Computed values

Formula  Symmetry  System  Method  Computed band gap [eV]  experiment
Al₂AsSb  Cm  -  PBE0@PBE  1.77  -
BiSbSe₂Te  C2/m  -  vdW-DF-cx  0.28  BiSbSe2Te (alloy, R-3m): band gap 0.16 eV (300 K, onset of infrared transmittance)
zinc-blende CdSe  F-43m  (110) surface, 8.6 Å film  HSE06@PBE  2.17  bulk CdSe (zincblende, F-43m): band gap 1.7 eV (300 K)
hcp Hf (10-10)  -  slab thickness = 21.9 Å  DFT (PBEsol)  0.00  bulk Hf (hcp, P63/mmc): band gap 0 eV (a metal, no gap)